Q: What does HSE give for GeHf3C3Sn [Amm2]?
A: The average DOS within approximately ±0.2 eV of the Fermi level is 0.290 states/eV per atom.

Task: estimate the HSE result for Ti2TaSn [P4/mmm].
Answer: calculated band gap Eg 0.00 eV

Q: What does HSE give for Heusler ScCu2Al?
A: The E_form is -0.45 eV atom⁻¹.

Q: What does GGA-PBEsol give for Ca2AuGa3 [Cm] (-0.8% uniaxial strain along [001]) (remark: without LO-TO splitting)?
A: The highest-frequency Γ mode without LO–TO splitting is 216 cm^-1.

Task: estimate the M08-HX result for ordered InP0.25As0.5Sb0.25 [R3m].
Answer: calculated band gap Eg 2.06 eV

Q: What does GGA-PBEsol give for SrS2 [Immm]?
A: The elastic-constant Debye temperature TD is 224.6 K.

Task: estimate the GGA-PBEsol result for Cu2HgSnS2TeSe [Cm].
Answer: average DOS within approximately ±0.4 eV of the Fermi level 0.159 states/eV per atom, Γ-point frequency of the computational cell's topmost phonon branch 293.2 cm^-1 and energy of mixing ΔE_mix (reference states: Cu2HgSnS2Se2 and Cu2HgSnS2Te2, both in space group Fmm2) 1.152 meV per atom

Q: What does PET-OMat-S (machine-learned potential) give for HfNiSi2 [P4/nmm]?
A: The E_form is -0.63 eV atom⁻¹.

Task: estimate the r²SCAN result for Ti2PtAl3 [R-3m].
Answer: calculated band gap Eg 0.00 eV

Q: What does WC give for CsRbThSnS4 [P2/m]?
A: The calculated Eg (direct) is 1.676 eV.

Task: estimate the GGA-PBEsol result for ZrCoNiZn [F-43m] (-0.5% uniaxial strain along [111]).
Answer: calculated band gap Eg 0.00 eV

Q: What does r²SCAN give for alpha-SnS (-1% uniaxial strain along [001])?
A: The mean atomic volume is 25.5 Å³/atom.
When unstrained SnS (Pnma) is measured, the volume is 24.31 Å³/atom (diffraction).

Task: estimate the r2SCAN-L result for Li4OI2 [I4/mmm] (on the lattice of Li4OBr2).
Answer: calculated band gap Eg 4.71 eV

Q: What does r²SCAN give for Ni2B [C2/m]?
A: The calculated band gap Eg is 0.00 eV.
When Ni2B (I4/mcm) is measured, the band gap is 0 eV (metallic, no gap).

Task: estimate the GGA-PBEsol result for Cd2Zr2Zn [I4/mmm].
Answer: E_form -0.21 eV atom⁻¹

Q: What does GGA-PBEsol give for ordered Hf0.2Zr0.8 [Immm] (+1% biaxial strain in the (010) plane) (remark: without LO-TO splitting)?
A: The highest-frequency Γ mode without LO–TO splitting is 169 cm^-1.

Q: What does SG4 give for h-MgO?
A: The mean atomic volume is 11.0 Å³/atom.
In the lab, MgO (Fm-3m) shows a volume of 9.33 Å³/atom (diffraction).

Task: estimate the OFR2 result for HfSe [P63/mmc] (on the lattice of TiSe).
Answer: average DOS within approximately ±0.2 eV of the Fermi level 0.364 states/eV per atom and mean Fermi speed 4.437 10⁵ m/s

Q: What does MACE-MPA-0 (machine-learned potential) give for ZnSiO3 [Pm-3m]?
A: The longitudinal acoustic velocity (polycrystalline average) is 8.379 km s⁻¹, the transverse sound velocity vt of the polycrystalline aggregate is 4.679 km s⁻¹ and the elastic-constant Debye temperature TD is 750.3 K.

Task: estimate the PBEsol+DMFT result for TiSnS4 [P-3m1].
Answer: calculated band gap Eg 0.61 eV

Q: What does MACE-MPA-0 (machine-learned potential) give for Zr6In3C2As [Cm]?
A: The bulk modulus is 107 GPa.

Q: What does CAM-B3LYP give for B2PSb [R3m] (at 12 GPa)?
A: The calculated Eg (direct) is 5.429 eV.

Q: What does MACE-MPA-0 (machine-learned potential) give for ZrCdIn2 [P4/mmm]?
A: The elastic stiffness constant C44 is 51.37 GPa, the Poisson's ratio from the Hill-averaged bulk and shear moduli is 0.281, the longitudinal acoustic velocity (polycrystalline average) is 4.057 km s⁻¹, the transverse sound velocity vt of the polycrystalline aggregate is 2.238 km s⁻¹ and the elastic-constant Debye temperature TD is 264.8 K.

Task: estimate the vdW-DF2 result for Y2SiAlC [P4/mmm].
Answer: mean atomic volume 20.0 Å³/atom